cubic PbMoO3: calculated and measured properties

Lattice constant a: lab: 3.999 Å (neutron powder diffraction at room temperature) | calculated: rev-vdW-DF2 4.002 Å; PBE 4.017 Å; r²SCAN 3.995 Å; PBEsol 3.975 Å